Calculated properties

* Mo1 S3 Se1 Ta1 (space group P3m1, trigonal), Sb-on-Se substitution (next to 3 Ta), 1 in every 6 substituted: rVV10 electronic density of states near the Fermi level (within about 0.4 eV) 0.383 states/eV per atom
* B1 Ba1 Rh1 (space group P4/nmm, tetragonal), Cu-on-Rh substitution, 1 in every 8 substituted: r2SCAN cell length a 3.855 Å, lattice constant c 9.900 Å, doped-site bond distance d_avg, averaged over the 4 nearest neighbours 2.179 Å, lattice volume change on a per-atom basis -2.261 %
* GaSb (space group R-3m): PBEsol+D3(BJ) (remark: doubtful: it includes the strain energy of another functional's geometry) formation energy from the elements 0.02 eV atom⁻¹; vs experiment: GaSb (F-43m): formation enthalpy -41.9 kJ/mol, or -0.217 eV per atom
* La6 N1 O5 (space group C2/m, monoclinic), Sr-on-La substitution (site 1 of 2), 1 in every 18 substituted: SOGGA electronic density of states near the Fermi level (within about 0.4 eV) 0.388 states/eV per atom
* Cu2 Se2 Sr1 (space group P-3m1, trigonal), (11-20) surface, 8.2 Å thick film: PBEsol ionisation energy 3.74 eV
* Co2 Sc7 Se2 (space group Imm2, orthorhombic), (010) surface, 20.7 Å thick film: LDA calculated bandgap 0.00 eV
* Ni2Al9 (space group P21/c), neutral Al-on-Ni antisite, 44-atom cell: r2SCAN electronic density of states near the Fermi level (within about 0.4 eV) 0.326 states/eV per atom
* C1 Hf4 N1 (space group I41md, tetragonal), (110) surface, 5.3 Å thick film: r2SCAN E_vac − E_F 3.56 eV
* Ge1 Ni1 V1 (space group P21/m, monoclinic): PET-OMat-S (machine-learned potential) average volume per atom 12.8 Å³ per atom
* Pb1 S1 Se1 Sn1 (space group P2/m, monoclinic), neutral vacant Se site, vs. pure elements, 32 atoms/cell: LDA+SOC (remark: doubtful: it includes the strain energy of another functional's geometry) formation energy E_f 2.11 eV
* Al8 Co1 Cu1 Ru6 (space group P4/mmm, tetragonal), neutral vacant Ru site (site 1 of 4), cell size N_atoms = 32: r2SCAN average nearest-neighbor outward relaxation at the defect site 0.019 Å, maximum host-atom displacement 0.049 Å
* BaMg6Ag2 (space group P4/mmm), In substituting for Mg (site 2 of 3), 4.17% In: r2SCAN (remark: doubtful: the k-mesh, or the interpolation on it, may be too coarse) cell length a 4.591 Å, lattice constant c 10.61 Å